Calculated properties

PBE0@PBE run on SiO2 (P6222), +1.5% biaxial strain in the (0001) plane, other dimensions held finished: theoretical band gap Eg = 8.08 eV; vs experiment: unstrained SiO2 (hexagonal, P3121): band gap 8.9 eV (direct)
DFT (LDA) run on InGa3As3Sb (Cm, no. 8), +4.5% uniaxial strain along [001], other dimensions held finished: strain energy = 17.20 meV per atom, tension-positive uniaxial stress = 4.630 GPa
revPBE run on manganese monoarsenide (MnAs) (Pnma, no. 62) (remark: doubtful) finished: magnetic moment = 1.68 μB per atom; vs experiment: MnAs (hexagonal NiAs-type, P63/mmc): saturation moment per atom 1.7 μB (single crystal, 0 K, magnetization)
DFT-PBE run on MoZr2CN2 (P3m1, no. 156), at 6 GPa finished: cell length a = 3.201 Å, unit cell dimension c = 7.720 Å, density ρ = 7.717 g/cm³, mean nearest-neighbour (NN) spacing = 2.211 Å, ⟨dNN⟩ (Mo site, 6-fold coordination) = 2.224 Å